Calculated properties

compound, symmetry, case, method, remark, result, experimental value
Al6SiGe, P-6m2, +1.5% [1-100] uniaxial strain, PBE+D3(BJ), "doubtful: the k-mesh, or the interpolation on it, may be too coarse", DOS near E_F (about ±0.2 eV) 0.455 states/eV per atom, -
LuYIn4Ga2, Pmm2, -, PBE, -, DOS near E_F (about ±0.2 eV) 0.399 states/eV per atom, -
CrMn3Te4, C2/m, -, PBE, -, heat of formation -0.1 eV/atom, -
MoSSe, P63mc, -, PET-MAD-S 1.6+D3(BJ) (machine-learned potential), -, configurational energy (P3m1 ordering taken as zero) -2.546 meV per atom, -
Y3VAu5, R-3, -, PBE, -, magnetic moment 0.3 μB/atom, -
InGa2B3N6, P3m1, P = 3 GPa, HSE06@PBE, -, calculated bandgap 1.7 eV, -
InGaS2, I222, -, PBEsol, -, calculated minimum direct band gap 0.176 eV, -
HfNb3N4, Cm, -, r2SCAN, -, DOS near E_F (about ±0.4 eV) 0.304 states/eV per atom, -
alpha-cadmium sulphate, -, "biaxial ε_∥ = +1.5%, (001) plane", PBE, -, strain energy per atom 2.036 meV per atom; ⟨σ_∥⟩ (tension positive) 1.635 GPa, -
PdNi3, P4/mmm, "under uniaxial strain of -3.6% in the [110] direction, other dimensions fixed", PBE, -, DOS near E_F (about ±0.2 eV) 1.666 states/eV per atom; spin polarization P close to the Fermi level -77.33 %; maximum site-projected spin moment 0.726 μB; strain energy per atom 13.61 meV per atom; longitudinal stress in uniaxial tension (+) or compression (−) -10.43 GPa, -
ScInGa2O6, P-3m1, "biaxial ε_∥ = -2%, (0001) plane", LDA, -, calculated minimum direct band gap 2.356 eV, -
SrSbO3, Pm-3m, -, PBE, -, DOS near E_F (about ±0.2 eV) 0.144 states/eV per atom, -
Ga3AlAs4, Pmm2, "biaxial ε_∥ = +1%, (100) plane", GFN1-xTB (tight binding), -, strain energy per atom 1.432 meV per atom; ⟨σ_∥⟩ (tension positive) 0.963 GPa, -
Ba2ZrTiO6, Fm-3m, -, BLYP, without LO-TO splitting, highest phonon wavenumber at q = 0 (without LO–TO splitting) 721 cm^-1, -
CsCl-type MgSc, -, -, CHGNet 0.3.0 (machine-learned potential), -, V/N 23 A^3/atom, -
K2Be2AsBi, P-6m2, -, PBEsol, -, elastic tensor component C33 48.23 GPa; elastic tensor component C44 15.60 GPa, -
Mo3ReS5Se3, P3m1, -1.2% [11-20] uniaxial strain, r2SCAN+D3(BJ), -, DOS near E_F (about ±0.4 eV) 0.253 states/eV per atom; strain energy per atom 1.559 meV per atom; longitudinal stress in uniaxial tension (+) or compression (−) -2.141 GPa, -
InGa2N3, I-4m2, "biaxial ε_∥ = +2%, (001) plane", r2SCAN, without LO-TO splitting, highest phonon wavenumber at q = 0 (without LO–TO splitting) 636 cm^-1, -
rutile hafnia, -, "under uniaxial strain of +3% in the [110] direction, other dimensions fixed", GW (G0W0@LDA), -, calculated minimum direct band gap 5.755 eV, "unstrained HfO2 (monoclinic, P21/c): smallest direct gap = 5.61 eV (powder, 300 K, diffuse reflectance)"
Ge3C, P3m1, -, GFN1-xTB (tight binding), -, elastic tensor component C44 36.55 GPa, -
InGaSe2, P4/mmm, -, WC, -, DOS near E_F (about ±0.2 eV) 0.409 states/eV per atom; average Fermi velocity 7.788 10⁵ m/s, -
WMoTe4, -, freestanding sheet, PBE, -, heat of formation -0.2 eV/atom, -
GaAlP2, P-4m2, "biaxial ε_∥ = -0.8%, (100) plane", PBEsol, -, hole effective mass (harmonic mean over directions) 0.275 m₀; strain energy per atom 1.554 meV per atom; ⟨σ_∥⟩ (tension positive) -1.458 GPa, -
Ca2Mg2HfScGe4, Amm2, "biaxial ε_∥ = -1.6%, (001) plane", PBEsol, -, V/N 20 A^3/atom, -